cubic BaZrO$_{3}$ by HSE => theoretical E$_{g}$ 4.69 eV [lab value: band gap 5.0 eV (perovskite, powder, optical spectroscopy)]
rhombohedral Sb$_{2}$Te$_{3}$ (space group R-3m, rhombohedral) by r²SCAN+rVV10 => G 20 GPa, modulus of elasticity 50 GPa [lab value: shear modulus 18 GPa (polycrystal, 300 K, resonant ultrasound), Young's modulus 45 GPa (polycrystal, 300 K, resonant ultrasound)]
Zr$_{2}$SiO$_{6}$ (space group C2/c, monoclinic) by r²SCAN => ρ$_{calc}$ 5.43 g/cm3, energy relative to competing phases 53 meV atom⁻¹, cohesive energy E$_{c}$ 7.15 eV/atom
Ni$_{2}$Pd$_{4}$Ag (space group I4/mmm, tetragonal) by r²SCAN (remark: the magnetic order is undecided) => total magnetic moment per atom 0.00 μB/atom
delafossite AgGaO$_{2}$ (space group R-3m, rhombohedral) by r²SCAN+rVV10 => atomic volume 11.8 Å3/atom [lab value: AgGaO2 (Pna21): volume 13.59 Å³/atom (293 K, diffraction)]
Ag$_{11}$Mg$_{11}$Fe$_{3}$AlO$_{3}$F$_{39}$ (space group R3, rhombohedral) by r²SCAN => formation energy from the elements -2.73 eV/atom
Na₄CaSI₄ (space group I4/mmm) by r²SCAN => atomic volume 30.8 Å3/atom
Be$_{4}$AlC$_{2}$N (space group P6$_{3}$mc, hexagonal) by HSE => theoretical minimum direct band gap 4.39 eV
ZrTi$_{2}$Nb$_{2}$N$_{5}$ (space group R-3m, rhombohedral) by r²SCAN => ρ$_{calc}$ 7.03 g/cm3, energy relative to competing phases 59 meV atom⁻¹, cohesive energy E$_{c}$ 6.83 eV/atom, DOS at the Fermi level 0.38 per eV per atom
Ge3As4 (space group P-43m) by r²SCAN+rVV10 => formation energy from the elements -0.01 eV/atom
Cs$_{2}$PtHg (space group Cmcm, orthorhombic) by r²SCAN => formation energy from the elements -0.17 eV/atom
BiCu$_{3}$O$_{4}$ (space group Pbcm, orthorhombic) by r²SCAN+rVV10 => ρ$_{calc}$ 7.34 g/cm3, energy relative to competing phases 124 meV atom⁻¹, cohesive energy E$_{c}$ 4.10 eV/atom